First-principles data

Ca2BaSb2 (space group P-3m1, trigonal), (11-20) surface, 7.6 Å film; LDA; ionization energy 3.97 eV
argutite (GeO2), neutral V_O, 24-atom cell; r2SCAN; mean outward shift of the defect site's first shell of neighbours -0.055 Å; largest shift of a host atom 0.110 Å
FeNbSb (space group F-43m, cubic), Ti_Nb, 1 in 8; MACE-MPA-0 (machine-learned potential); substitution energy -0.52 eV
Ni2GeSi (space group Pmn2_1, orthorhombic), (010) surface, 5.3 Å film; PBE; surface energy 1.59 J/m2
Ba4Si5Ge3 (space group C2); PBE (remark: doubtful: it includes the strain energy of another functional's geometry); formation energy -0.35 eV/atom
ZrSeTe (space group P3m1, trigonal), sheet, 1 layer; r2SCAN+D3(BJ); cleavage energy 0.35 J/m2
Zn4CaSrP4 (space group C2/m, monoclinic), (010) surface, 8.0 Å film; HSE06@PBE; ionization energy 4.50 eV
Cd2SeS (space group P-4m2, tetragonal); r2SCAN; density 5.138 g/cm³; mean distance to the nearest neighbour 2.582 Å; mean distance from S to its 4 nearest neighbours 2.562 Å; mean distance from Se to its 4 nearest neighbours 2.644 Å
Ru2TiTa (space group Pmma, orthorhombic), (100) surface, 8.8 Å film; PBEsol; work function 4.67 eV
CSi3 (space group P-4m2), As substituting for C, 25% As; PBE; density of states within about 0.4 eV of the Fermi level 0.159 states/eV per atom
W3MoS8 (space group Imm2, orthorhombic), neutral V_S (site 3 of 4), 24-atom cell; LDA; theoretical gap between filled and empty levels 0.157 eV
SnHfS4 (space group Pc, monoclinic), (010) surface, 12.6 Å film; PBEsol; theoretical band gap 0.70 eV
Hg5Se2Te3 (space group R3m, rhombohedral); PBEsol; theoretical band gap 0.00 eV
SnZrSe4, neutral Se_Sn in a sheet, 36-atom cell; PBE (remark: doubtful); work function 5.81 eV
Mg3ZnF8 (space group Pmmm), neutral Mg vacancy (site 3 of 3), 36-atom cell; r2SCAN0; theoretical widest gap near the Fermi level 6.705 eV; theoretical gap between filled and empty levels 0.000 eV; largest spin moment on one atom 0.476 μB
zinc blende AlSb, neutral V_Sb, 54-atom cell, Sb-rich; PBEsol (remark: doubtful); formation energy 3.38 eV
Ge2SbGaTe5 (space group P3m1, trigonal), Si_Sb, 1 in 4; vdW-DF2 (remark: doubtful: it includes the strain energy of another functional's geometry); substitution energy 0.79 eV
TaWO4 (space group Cmmm), (100) surface, 14.0 Å film; PBE (remark: doubtful: it includes the strain energy of another functional's geometry); surface energy 1.34 J/m2
BaCr2As2 (space group I4/mmm); PBEsol (remark: not the ground state); formation energy -0.45 eV/atom
Ge3Si4 (space group Cm, monoclinic), neutral V_Si (site 6 of 8), 42-atom cell, Si-rich; r2SCAN (remark: doubtful: it includes the strain energy of another functional's geometry); formation energy 3.31 eV
Ga5P2As3 (space group Imm2, orthorhombic); PBEsol+D3; mean electron effective mass 0.06 m_e
SiC (space group P-6m2, hexagonal); rev-vdW-DF2; theoretical band gap 1.60 eV; vs measured: SiC (3C): band gap 2.3 eV (indirect; same value listed for 0 K and room temperature)
A15 Nb3Ge; MS2 (remark: doubtful); density of states within about 0.4 eV of the Fermi level 1.021 states/eV per atom
Si3GeSn2 (space group Imm2, orthorhombic); PET-OMat-S (machine-learned potential); bulk modulus 58 GPa
PtHfGe2 (space group Pmn2_1, orthorhombic), (100) surface, 7.6 Å film; PET-OMAD-S (machine-learned potential); surface energy 1.45 J/m2
FeSbO4 (space group Cmmm), Cl substituting for O (next to 1 Fe and 2 Sb), 1 in 16; r2SCAN; lattice constant a 6.412 Å; lattice constant b 7.090 Å; lattice constant c 3.133 Å; mean distance from the doped site to its 3 nearest neighbours 2.392 Å; change in volume per atom 6.901 %
Hg2AsI (space group R3m, rhombohedral), sheet, 1 layer; r2SCAN+D4 (remark: doubtful); work function 3.99 eV
Sb2Se3 (space group Pnma, orthorhombic), sheet, 2 layers; PBE+D3(BJ); cleavage energy 0.56 J/m2
rock salt MgSe (space group Fm-3m, cubic), (110) surface, 5.8 Å film; PBEsol+D3; surface energy 1.19 J/m2
LiNaS2 (space group C2/m, monoclinic), (010) surface, 4.6 Å film; PBEsol; ionization energy 5.20 eV
TaTiSi4 (space group Amm2, orthorhombic), (010) surface, 3.5 Å film; r2SCAN+SOC; density of states within about 0.2 eV of the Fermi level 0.845 states/eV per atom
graphite (C) (space group P6_3/mmc, hexagonal), sheet, 1 layer; LDA (remark: doubtful); work function 4.48 eV; vs measured: C (graphene, P63/mmc): work function 4.6 eV (monolayer)